Simulation summary

Calculations on Pb substituting for Mn in Ac2MnNiO6 (C2/m) (1 in 4) with r²SCAN yield a length of lattice vector a of 9.752 angstrom, a b of 5.603 angstrom, a length of lattice vector c of 5.672 angstrom, an average distance from the dopant site to its 6 nearest neighbors of 2.109 angstrom and a ΔV_atom/V_atom of 4.576 %. With HISS+SOC, we obtain for the (010) facet of AuLaPdSn2 (P21/m, #11) (film 9.2 angstroms in thickness) a density of states within about 0.2 eV of the Fermi energy of 0.434 states/eV per atom. With HSE06, we obtain for the (100) facet of perovskite IrO3Sr (film 8.4 angstroms in thickness) (remark: doubtful: it includes the strain energy of another functional's geometry) a surface energy of 1.27 J m-2. Calculations on the (001) facet of I3RbZn (C2/m, #12) (film 17.5 angstroms in thickness) with HSEsol (remark: doubtful: it includes the strain energy of another functional's geometry) yield a surface energy of 0.04 J m-2. Experiment gives MgS (Fm-3m) a volume of 17.61 Å³/atom (diffraction). With PET-OMAD-S (machine-learned potential), we obtain for MgS (Cmc21, #36) a volume per atom of 22.5 A^3/atom. With HSE06, we obtain for Mo3Ti (Immm, #71) a density of states within about 0.2 eV of the Fermi energy of 0.496 states/eV per atom and a mean Fermi speed of 5.787 10⁵ m/s. With MACE-MPA-0 (machine-learned potential), we obtain for AsCoFePPd2 (I212121, #24) a volume per atom of 13.3 A^3/atom. With HSEsol, we obtain for Ga_In (site 1 of 2) in In3O2Sr9 (P-3, #147) (sublattice concentration 1/9) a density of states within about 0.4 eV of the Fermi energy of 0.706 states/eV per atom. With r2SCAN+SOC, we obtain for the (001) surface of Ba4Sr2Ca3 (C2/m) (9.9 Å film) a work function of 2.35 eV. Calculations on Ca2FH3 (Pmc21, #26) with SCAN (remark: doubtful: it includes the strain energy of another functional's geometry) yield a formation energy from the elements of -1.55 eV atom⁻¹. With PBEsol, we obtain for neutral Cu_Sc in Al2Cu4ScZn (P4/mmm, #123) (vs. pure elements, 32 atoms/cell) a defect formation energy of 1.29 eV. With LDA, we obtain for Bi2O9Si3 (P63/m, #176) (remark: doubtful: it includes the strain energy of another functional's geometry) a formation energy from the elements of -2.63 eV atom⁻¹.